## wurtzite CdTe (P63mc)
PBEsol results
C33: 71.27 GPa
C44: 11.81 GPa
Poisson's ratio (Voigt–Reuss–Hill average): 0.351
polycrystalline longitudinal elastic wave velocity vl: 3.216 km/s
aggregate shear-wave velocity VS: 1.540 km/s
elastic Debye temperature θD: 158.8 K
expt.: CdTe (F-43m): Debye temperature = 161 K (calorimetric, low-temperature heat capacity); CdTe (zincblende, F-43m): Poisson's ratio = 0.41, longitudinal speed of sound = 3.35 km/s, transverse speed of sound = 1.7 km/s (300 K)